compound, symmetry, method, remark, result, expt.
chalcopyrite silver indium sulfide, I4̄2d, hybrid DFT (HSE06), -, calculated smallest direct gap 1.48 eV, band gap 1.9 eV (chalcopyrite)
barium squarate, I4/mcm, hybrid DFT (HSE06), -, calculated smallest direct gap 4.25 eV, -
As1 In1 Te1 Zn1, Pmm2, hybrid DFT (HSE06), -, calculated smallest direct gap 1.11 eV; theoretical density 5.52 g/cm3; energy above the convex hull of competing phases 44 meV per atom, -
sulvanite-type copper tantalum selenide, P4̄3m, hybrid DFT (HSE06), -, calculated smallest direct gap 2.99 eV, -
PZT 50/50, P4mm, PBE0, -, calculated smallest direct gap 4.65 eV; theoretical density 7.84 g/cm3; energy above the convex hull of competing phases 27 meV per atom, -
Ba1 Ga2 O7 Sb2, C2, hybrid DFT (HSE06), -, calculated smallest direct gap 4.32 eV, -
LiNbO3-type zinc metagermanate, -, hybrid DFT (HSE06), -, calculated smallest direct gap 3.71 eV; calculated band gap with SOC 3.71 eV; theoretical density 6.53 g/cm3; energy above the convex hull of competing phases 110 meV per atom, -
Ca2 Li4 Mg1 N6 Si2, C2/m, r2SCANh, -, calculated smallest direct gap 4.58 eV; theoretical density 2.84 g/cm3; energy above the convex hull of competing phases -11 meV per atom, -
Sr2CaMoO6, P21/c, hybrid DFT (HSE06), -, calculated smallest direct gap 3.84 eV, "band gap 2.7 eV (powder, diffuse reflectance)"
NaSmS2, R-3m, HSEsol, 4f levels left out, calculated smallest direct gap 3.75 eV; calculated band gap with SOC 2.93 eV, -
thallium(I) phosphate, P6₃, hybrid DFT (HSE06), -, calculated smallest direct gap 3.57 eV, -
Al1 Cu2 In1 S4, I4̄, r2SCANh, -, calculated smallest direct gap 1.94 eV; calculated band gap with SOC 1.92 eV; theoretical density 4.17 g/cm3; energy above the convex hull of competing phases 4 meV per atom, -